{"compound": "Ge6SeTe5", "space_group": "Cm", "system": "neutral Te vacancy defect (site 1 of 5), 36-atom supercell", "method": "DFT-PBEsol", "calculated occupied-unoccupied gap [eV]": 0.092}
{"compound": "Pb4Te3S", "space_group": "Pm-3m", "method": "DFT-PBEsol", "formation energy [eV atom⁻¹]": -0.36}
{"compound": "SiGeO4", "space_group": "C2221", "method": "MACE-MPA-0 (machine-learned potential)", "B_0 [GPa]": 17}
{"compound": "NbCo2SbS2(100)", "space_group": "Pmn21", "system": "5.4-Å-thick slab", "method": "DFT-PBEsol", "CBM depth below vacuum [eV]": 4.44}
{"compound": "CuAu-ordered GaAlN2", "space_group": "P-4m2", "system": "Ge dopant on a Ga site, with 25% germanium", "method": "DFT-PBEsol", "lattice constant a [Å]": 3.154, "lattice constant c [Å]": 4.434, "mean distance between the dopant and its 4 nearest neighbours [Å]": 1.929, "atomic volume change ΔΩ/Ω_0 [%]": 1.005}
{"compound": "TiSiO4(010)", "space_group": "Pmn21", "system": "9.0-Å-thick slab", "method": "DFT-r2SCAN", "CBM depth below vacuum [eV]": 4.70}
{"compound": "rock-salt YAs(001)", "space_group": "Fm-3m", "system": "5.7-Å-thick slab", "method": "SevenNet-l3i5 (machine-learned potential)", "γ_surf [J/m2]": 0.64}
{"compound": "Ga3Al2AsSb4(010)", "space_group": "Cm", "system": "6.4-Å-thick slab", "method": "DFT-PBEsol", "calculated VBM–CBM gap [eV]": 0.00}
{"compound": "FeAs2", "space_group": "Pnnm", "system": "(010) surface, 14.7 Å film", "method": "rSCAN", "remark": "doubtful: it includes the strain energy of another functional's geometry", "γ_surf [J/m2]": 1.40}
{"compound": "Cs3Rb2Ca2As3", "space_group": "Imm2", "method": "PET-MAD-S 1.6+D3(BJ) (machine-learned potential)", "formation energy [eV atom⁻¹]": -0.73}
{"compound": "C49 TiSi2(001)", "space_group": "Cmcm", "system": "7.1-Å-thick slab", "method": "DFT-PBEsol", "γ_surf [J/m2]": 1.86}
{"compound": "Sb2POCl", "space_group": "P4/nmm", "method": "SevenNet-0 (machine-learned potential)", "lowest optical phonon frequency at Γ (imaginary shown as negative) [cm-1]": -62.42}
{"compound": "Al2Ga4PN5", "space_group": "P1", "method": "DFT-PBEsol", "Ga6PN5–Al6PN5 mixing energy (Cm endmembers as reference) [meV per atom]": 15.81}
{"compound": "NaNO2", "space_group": "Imm2", "method": "DFT-PBE", "lattice constant a [Å]": 3.642, "unit-cell parameter b [Å]": 5.475, "lattice constant c [Å]": 5.609, "ρ_calc [g/cm3]": 2.048, "avg. NN distance r_NN [Å]": 1.584, "shortest interatomic contact [Å]": 1.273, "observed": "a = 3.502, b = 5.379, c = 5.521 Å (30 K, diffraction, on the paper's own axes), density = 2.2 g/cm³ (298 K)"}
{"compound": "BeMgO2(11-20)", "space_group": "P3m1", "system": "9.1-Å-thick slab", "method": "DFT-PBEsol", "remark": "doubtful: it includes the strain energy of another functional's geometry", "γ_surf [J/m2]": 0.96}
{"compound": "hcp Ni(0001)", "space_group": "P63/mmc", "system": "8.2-Å-thick slab", "method": "DFT-PBEsol", "D(E) averaged from about 0.2 eV below to about 0.2 eV above E_F [states/eV per atom]": 2.074, "degree of spin polarisation around E_F [%]": -83.00, "highest spin magnetic moment among all atomic sites [μ_B]": 0.693}
{"compound": "ZnPb", "space_group": "P4/mmm", "method": "MACE-MPA-0 (machine-learned potential)", "remark": "doubtful: this method may have relaxed the cell to another structure than the given one", "B_0 [GPa]": 39}
{"compound": "Pb3SSe2", "space_group": "Immm", "method": "PBE+SOC", "remark": "doubtful: the gap is so narrow that the bands may be crossed or inverted", "calculated VBM–CBM gap [eV]": 0.02}
{"compound": "Hg2SSe", "space_group": "P3m1", "method": "DFT-PBEsol", "B_0 [GPa]": 54}
{"compound": "Ge2SiN4", "space_group": "R3m", "system": "neutral N vacancy (site 3 of 4), 28-atom cell, from the pure elements", "method": "MACE-MPA-0 (machine-learned potential)", "defect formation enthalpy ΔH_f [eV]": 2.28}
{"compound": "VF4", "system": "Mo dopant on a vanadium site in a sheet, on 1 of 4 sublattice sites", "method": "DFT-r2SCAN", "remark": "doubtful", "vacuum work function [eV]": 6.68}
{"compound": "PdSe2", "space_group": "Pa-3", "system": "neutral Pd vacancy, 24-atom cell, Pd-rich", "method": "vdW-DF-C09", "remark": "doubtful: it includes the strain energy of another functional's geometry", "defect formation enthalpy ΔH_f [eV]": 0.60}
{"compound": "PtNiSi2", "space_group": "Pmc21", "method": "DFT-PBEsol", "D(E) averaged from about 0.2 eV below to about 0.2 eV above E_F [states/eV per atom]": 0.238}
{"compound": "HfSnPt2S8", "space_group": "C2/m", "method": "rev-vdW-DF2", "hole effective mass m_h* harmonically averaged over directions [m₀]": 0.612}